1. cubic VFeCoGe [F4̄3m]: r2SCAN mean atomic volume 11.7 Å3/atom
2. La2Ag3In4Ga [P-4m2]: r2SCAN mean atomic volume 24.3 Å3/atom
3. monoclinic Zn₃Ga₇ [C2/m]: r2SCAN mean atomic volume 16.7 Å3/atom
4. tetragonal NaAg₂TaS₄ [I4̄2m]: r2SCAN+rVV10 mean atomic volume 24.1 Å3/atom
5. trigonal Y₂Cu₇Al₁₂ [P3̄]: r2SCAN mean atomic volume 15.9 Å3/atom
6. AuNbS3 [P21/m]: r2SCAN+rVV10 mean atomic volume 21.1 Å3/atom
7. hexagonal Sr₃TaN₃ [P6₃/m]: r2SCAN mean atomic volume 21.2 Å3/atom
8. rhombohedral Ba₈Pt₃Au [R3̄m]: r2SCAN+rVV10 mean atomic volume 45.4 Å3/atom
9. orthorhombic CsInBr₄ [Pnma]: r2SCAN+rVV10 mean atomic volume 39.4 Å3/atom
10. C20H12F6O4 [P-1]: r2SCAN+rVV10 mean atomic volume 9.8 Å3/atom; vs expt.: volume 10.50 Å³/atom (203 K, diffraction)
11. orthorhombic CaBr₂·H₂O [Pnma]: r2SCAN+rVV10 mean atomic volume 17.0 Å3/atom
12. ThMgAsN [R-3m]: r2SCAN mean atomic volume 20.3 Å3/atom